- β-Cu2HgI4 (space group I-42m), (101) surface, 16.2 Å film: DFT (LDA) EA 4.06 eV
- RhPt (space group R3̄m), neutral H interstitial defect, cell size N_atoms = 32: DFT-PBEsol largest host-atom relaxation distance 0.062 angstrom
- fcc Co: DFT-PBEsol volume 10.4 Å³/atom [measured: volume 11.13 Å³/atom (diffraction)]
- ordered InSe₀.₅S₀.₅ (space group R3m), I incorporated on the S sublattice, site fraction 1/7: PBE+D3(BJ) substitution energy E_sub 1.22 eV
- Al₄TaNb₃O₁₆ (space group Immm): DFT-PBEsol calculated maximum gap around the Fermi energy 1.523 eV, calculated energy gap between occupied and unoccupied states 1.523 eV
- (101̄0)-oriented 6H-ZnS surface, d_slab = 10.9 Å: DFT (LDA) (remark: doubtful: it includes the strain energy of another functional's geometry) specific surface energy 1.01 J m⁻²
- TiSnGe₄O₁₂ (space group C2): DFT-r2SCAN theoretical density 4.529 g/cm^3, average nearest-neighbor distance 1.764 angstrom, length of lattice vector a 10.04 angstrom, cell length b 8.990 angstrom, lattice parameter c 5.598 angstrom, angle β between the conventional lattice vectors a and c 109.7 degrees
- HfPtSe₂Te₂, neutral Te-on-Se antisite defect (next to 1 Hf and 2 Pt) in a sheet, cell size N_atoms = 36: DFT-PBEsol thickness excluding van der Waals radii 3.697 angstrom, average outward breathing displacement of the defect's nearest neighbours 0.050 angstrom, largest host-atom relaxation distance 0.127 angstrom
- AlGaAs2 (space group P4/mmm): DFT-PBE density of states within about 0.4 eV of the Fermi energy 0.482 states/eV per atom
- 1T-CrTe₂, 2D slab, thickness of 2 layers: DFT-HSE06 largest local spin magnetic moment μ_spin 3.212 Bohr magnetons
- WMo3SSe7 (space group Cm), sheet, 2 layers: r2SCAN+D3(BJ) (remark: doubtful) ionization energy 5.40 eV
- Si₆GeC₃Sn₂ (space group P1): PET-OMat-S (machine-learned potential) ΔEf 0.39 eV/atom
- (100)-oriented ordered Ba₀.₅Sr₀.₅O₂ surface (space group Pmn2₁), d_slab = 7.6 Å: DFT-PBEsol specific surface energy 0.46 J m⁻²
- (112̄0)-oriented wurtzite CdTe surface (space group P6₃mc), d_slab = 11.5 Å: PBE0@PBE calculated Eg (direct) 2.806 eV [measured: CdTe (P63mc): band gap 1.47 eV (film, UV-Vis absorption)]
- ReSSe (space group P3̄m1), 2D slab, thickness of 2 layers: r2SCAN+rVV10 density of states within about 0.2 eV of the Fermi energy 0.628 states/eV per atom
- (001)-oriented rock salt LiCl surface (space group Fm3̄m), d_slab = 15.4 Å: DFT-PBE EA 1.22 eV
- CePd₂Si₂ (space group I4/mmm), Al incorporated on the Si sublattice, 1-in-10 doping, with -1.6% equibiaxial strain parallel to (001): DFT-PBEsol density of states within about 0.4 eV of the Fermi energy 1.600 states/eV per atom, near-EF spin polarization 13.65 %, largest local spin magnetic moment μ_spin 0.184 Bohr magnetons
- Sc₂In₂AlN₅ (space group C2/m), neutral vacant N site (next to 2 In and 4 Sc), cell size N_atoms = 30: DFT-r2SCAN (remark: doubtful) net spin magnetization integrated over the cell 0.331 Bohr magnetons, largest local spin magnetic moment μ_spin 0.039 Bohr magnetons
- CdMn₃Te₄ (space group P3̄m1): DFT-r2SCAN (remark: not the ground state) calculated energy band gap 0.00 eV
- Ba₂ZrSnO₆ (space group P4/mmm), P incorporated on the O sublattice (next to 2 Zr), site fraction 1/24: DFT-PBEsol lattice parameter c 8.259 angstrom, average nearest-neighbor distance at the 2-coordinate dopant site 2.381 angstrom, relative change in volume per atom 3.738 %
- CoPtSi₂ (space group Pmc2₁): DFT-PBEsol lowest Γ-point phonon frequency excluding acoustic modes (imaginary reported as negative) 92.99 1/cm
- (100)-oriented CoCu surface (space group C2/m), d_slab = 16.5 Å: DFT-PBE specific surface energy 1.52 J m⁻²
- HfSiC₂ (space group R3m): PET-MAD-S 1.6 (machine-learned potential) volume 13.1 Å³/atom
- Ge₃ZnO₄ (space group Pmm2): rVV10 effective mass of electrons 0.80 m0